First-principles data

formula & space group & case & theory & remark & result & experimental value \\
\hline
ordered InAs0.5P0.25Sb0.25 & I-4 & - & DFT-PBEsol & without LO-TO splitting & highest zone-center phonon 293 cm⁻¹ & - \\
Cu2HgCl2Br2 & C2 & - & Hartree-Fock & - & volume 33.2 Å³ per atom & - \\
CsHg2 & Imma & - & AM05 & - & calculated band gap 0.00 eV & - \\
ordered Sr0.5Ca0.5Rh2Sn2 & Cmmm & +1.5% [001] uniaxial strain & DFT-PBEsol & - & lowest optical phonon at the zone centre (negative if imaginary) 50.79 cm⁻¹ & - \\
GaAlN2 & Cm & - & DFT-PBEsol & - & calculated smallest direct gap 2.885 eV & - \\
VMnAl2 & F-43m & -3% strain along [110], no Poisson relaxation & PET-OMat-S (machine-learned potential) & without LO-TO splitting & highest zone-center phonon 425 cm⁻¹ & - \\
VMnIrNi & Pmmm & -2% uniaxial strain along [100] & MACE-MPA-0 (machine-learned potential) & - & lowest optical phonon at the zone centre (negative if imaginary) 142.8 cm⁻¹ & - \\
AgAlSe2O8 & C2/m & - & DFT-r2SCAN & - & volume 13.0 Å³ per atom & - \\
Ni6Zn2N & Fm-3m & - & HISS & - & density of states within about 0.2 eV of the Fermi level 0.443 states/eV per atom & - \\
Ca2N2F & C2/c & at the lattice parameters of Ba2N2F & vdW-DF3-opt2 & - & calculated band gap 0.00 eV & - \\
WRuCoNi & Pmmm & +2% isotropic strain within the (001) plane & r2SCAN+rVV10 & - & magnetic moment 0.31 μB per atom & - \\
Zr2C & P-31m & - & DFT-r2SCAN & - & lowest optical phonon at the zone centre (negative if imaginary) 72.08 cm⁻¹ & - \\
Mn5Mo & C2/m & - & DFT-r2SCAN & doubtful & lowest optical phonon at the zone centre (negative if imaginary) 87.14 cm⁻¹ & - \\
MnAu5 & P-62m & sheared by +6.75% between the [0001] and [1-100] axes & DFT-HSE06 & - & calculated band gap 0.00 eV & - \\
ordered Mg0.25Zn0.75S & P-43m & -3% isotropic strain within the (001) plane & M06-HF & - & calculated band gap 8.49 eV & Mg0.25Zn0.75S (alloy, P63mc): band gap 3.95 eV (film, 300 K, optical transmission) \\
TiV2Si2 & P4/mbm & - & WC & - & calculated band gap 0.00 eV & - \\